Simulation summary

Calculations on orthorhombic Be2PN3 (Cmc21) with PET-MAD-S 1.6+D3(BJ) (machine-learned potential) yield a shear modulus (Hill average) of 197.0 GPa, a Young's modulus (Hill average) of 460.6 GPa, a Poisson's ratio (Hill average) of 0.169, a longitudinal speed of sound in a polycrystal of 12.29 km/s, a transverse speed of sound in a polycrystal of 7.752 km/s and an elastic Debye temperature of 1287 K.
With MS0, we obtain for Fr2SbIBr4 (I4mm) a formation energy of -1.3 eV per atom.
Calculations on orthorhombic Au5Tl (Cmmm) with BLYP yield a density of states within about 0.2 eV of the Fermi level of 0.315 states/eV per atom.
Calculations on rhombohedral Sc2GaAl2N5 (R3m) with DFT-PBEsol yield a bulk modulus of 231 GPa.
Calculations on chalcopyrite BeGeN2 with DFT (LDA) yield a volume of 9 Å³ per atom.
Calculations on rhombohedral CaSnSe2 (R-3m) with PET-OMAD-S (machine-learned potential) yield a lowest optical phonon at the zone centre (negative if imaginary) of 66.90 cm⁻¹.
With DFT-PBEsol, we obtain for rhombohedral In6GaSb7 (R3m) a density of states within about 0.4 eV of the Fermi level of 0.071 states/eV per atom, a shear modulus (Hill average) of 21.37 GPa, a Young's modulus (Hill average) of 55.13 GPa, an elastic constant C11 of 75.63 GPa, an elastic constant C12 of 29.56 GPa and an elastic constant C13 of 25.25 GPa.
With DFT-PBEsol, we obtain for rhombohedral AlBN2 (R3m) (+3% biaxial strain in the (0001) plane) a strain normal to the (0001) plane of -0.889 %.
With r2SCAN+SOC, we obtain for tetragonal HgZnC4N4S4 (I-4) a volume of 20 Å³ per atom. In the lab, HgZnC4N4S4 (I-4) shows a volume of 19.51 Å³/atom (293 K, diffraction).
With SevenNet-l3i5 (machine-learned potential), we obtain for Mg3TaNb2Pt6 (Cmmm) a bulk modulus of 131 GPa.
Calculations on monoclinic Cu2Ga2STe3 (C2) with DFT-r2SCAN (remark: doubtful) yield a mean electronic relative permittivity of 10.79 and a long-wavelength refractive index (mean over directions) of 3.285.
Calculations on tetragonal Ga4AsP2Sb (I-4) with r2SCAN0 (remark: doubtful: it includes the strain energy of another functional's geometry) yield an energy of mixing from Ga4P3Sb and Ga4As3Sb in the I-42m structure of -3.041 meV/atom.
Calculations on ZrN (P-62m) (+2.4% biaxial strain in the (0001) plane) with PET-OMAD-S (machine-learned potential) yield a lowest optical phonon at the zone centre (negative if imaginary) of 148.5 cm⁻¹.
With DFT-r2SCAN, we obtain for MgZrIrTl (F-43m) a hole mass (harmonic mean over directions) of 0.475 m_e.
Calculations on hexagonal KCuS (P-6m2) with DFT-r2SCAN yield a formation energy of -0.8 eV per atom.
Calculations on orthorhombic Ta3Co5 (Cmmm) with DFT-HSE06 yield a calculated band gap of 0.0 eV.
With DFT-HSE06, we obtain for trigonal SrMg5As4 (P-3m1) (on the lattice of SrMg5P4) a calculated band gap of 1.6 eV.
With DFT-r2SCAN, we obtain for AgTl2AsS2 (I-4m2) (at 1 GPa) (remark: without LO-TO splitting) a highest zone-center phonon frequency of 263 cm⁻¹.
Calculations on orthorhombic Ca2GeAl (Cmcm) with DFT-r2SCAN yield a density of states within about 0.2 eV of the Fermi level of 0.472 states/eV per atom.
With DFT-PBEsol, we obtain for tetragonal Sc2S (P4/nmm) (+0.75% biaxial strain in the (100) plane) a density of states within about 0.2 eV of the Fermi level of 0.862 states/eV per atom, an energy relative to the unstrained cell of 0.891 meV/atom and a mean in-plane stress, positive in tension of 0.856 GPa.
With DFT (LDA), we obtain for cubic W3Cu (Pm-3n) (on the lattice of W3Al) a density of states within about 0.2 eV of the Fermi level of 0.767 states/eV per atom.
Calculations on monoclinic CrFe2I6 (C2/m) with PBEsol+SOC yield a density of states within about 0.2 eV of the Fermi level of 0.478 states/eV per atom, a largest spin moment on one atom of 3.469 μB and a largest orbital moment on one atom, in size of 0.112 μB.
With DFT-r2SCAN, we obtain for monoclinic Au2AsPS8 (C2) a volume of 24 Å³ per atom.
Calculations on Ar (Pm-3n) with rVV10 yield a calculated smallest direct gap of 8.004 eV. In experiments on Ar (solid, Fm-3m), the band gap is 13.85 eV (exciton series limit, solidified gas, electron energy loss).
Calculations on monoclinic BaSr3CaO5 (Cm) with DFT-PBEsol (remark: doubtful) yield a mean electron effective mass of 0.52 electron masses.
Calculations on hexagonal LaAgPb (P63mc) with DFT-PBEsol yield a density of states within about 0.2 eV of the Fermi level of 0.194 states/eV per atom.
Calculations on wolframite-type indium vanadate (at 3 GPa) with DFT-r2SCAN yield a lattice constant a of 4.720 Å, a lattice constant b of 5.583 Å, a lattice constant c of 4.922 Å, a density of 5.888 g/cm³, a mean distance to the nearest neighbour of 1.827 Å and a mean distance from the In site to its 8 nearest neighbours of 2.356 Å. Experiment gives InVO4 (phase not stated) at ambient pressure a density of 4.61 g/cm³ (crystalline phase).
With DFT-PBEsol, we obtain for tetragonal MgSc2CAs (P4/mmm) a volume of 17 Å³ per atom.
With DFT (LDA), we obtain for hexagonal RbAgTe (P-6m2) a bulk modulus of 32 GPa.
With DFT-HSE06, we obtain for orthorhombic Cs4Na2Li2TeSe3 (Fmm2) (at 4.5 GPa) a calculated band gap of 3.1 eV.
Calculations on trigonal AlIn6GaN8 (P3m1) with DFT-PBEsol yield an elastic constant C44 of 51.79 GPa, a Poisson's ratio (Hill average) of 0.318, a Vickers hardness (empirical estimate) of 9.092 GPa, a longitudinal speed of sound in a polycrystal of 5.894 km/s, a transverse speed of sound in a polycrystal of 3.042 km/s and an elastic Debye temperature of 417.6 K.
With PET-OMat-S (machine-learned potential), we obtain for tetragonal YCuOTe (P4/nmm) (remark: without LO-TO splitting) a highest zone-center phonon frequency of 480 cm⁻¹.